{"formula": "tetragonal InMnSc₂", "sg": "No. 123", "xc": "r²SCAN", "shortest Sc–Mn bond length [Å]": 2.93, "shortest Sc–In bond length [Å]": 3.09}
{"formula": "Ta3Mo5", "sg": "Immm", "xc": "r²SCAN", "real permittivity ε′ at 633 nm": -2.9, "imaginary permittivity ε″ at 633 nm": 26}
{"formula": "triclinic CoI₂·2H₂O", "sg": "No. 2", "xc": "HSE06", "calculated band-gap energy [eV]": 3.10}
{"formula": "trigonal Ga₂Ni₂ScLa", "sg": "No. 164", "xc": "r²SCAN", "Fermi-level DOS projected onto La 5d orbitals (per eV per La atom)": 0.79, "Fermi-level DOS projected onto La 4f orbitals (per eV per La atom)": 0.11, "Fermi-level DOS projected onto Sc 3d orbitals (per eV per Sc atom)": 0.69, "Fermi-level DOS projected onto Ni 3d orbitals (per eV per Ni atom)": 0.57, "Fermi-level DOS projected onto Ga 4s orbitals (per eV per Ga atom)": 0.021, "Fermi-level DOS projected onto Ga 4p orbitals (per eV per Ga atom)": 0.94}
{"formula": "monoclinic BiSO₅H", "sg": "No. 14", "xc": "r²SCAN", "magnitude of CQ(H) [MHz]": 0.263, "highest zero-field quadrupole resonance frequency of the H nuclei [MHz]": 0.200, "electric field gradient Vzz at S [×10²¹ V/m²]": 2.09, "electric field gradient asymmetry η at the sulfur nucleus": 0.26, "magnitude of CQ(S) [MHz]": 3.51, "highest zero-field quadrupole resonance frequency of the S nuclei [MHz]": 1.77}
{"formula": "Co5Ni6Pt", "sg": "Cmmm", "xc": "r²SCAN", "bulk modulus B [GPa]": 222}
{"formula": "tetragonal Cu₂Te₂O₅Br₂", "sg": "No. 81", "xc": "r2SCAN+U", "largest sphere-integrated spin magnetic moment [μB]": 0.66, "total energy of the lowest non-AM ordering minus that of the lowest AM ordering [meV per magnetic atom]": -1.4, "expt.": "ordered moment 0.395 μB (single crystal, for Cu, 2 K, single-crystal neutron diffraction)"}
{"formula": "tetragonal In₃Ag₁₂Mg", "sg": "No. 123", "xc": "r²SCAN", "imaginary dielectric function ε2 (interband only) at 0.5 eV": 86, "imaginary dielectric function ε2 (interband only) at 0.75 eV": 31, "imaginary dielectric function ε2 (interband only) at 1 eV": 14, "imaginary dielectric function ε2 (interband only) at 1.25 eV": 11, "imaginary dielectric function ε2 (interband only) at 1.5 eV": 11, "imaginary dielectric function ε2 (interband only) at 2 eV": 5.2}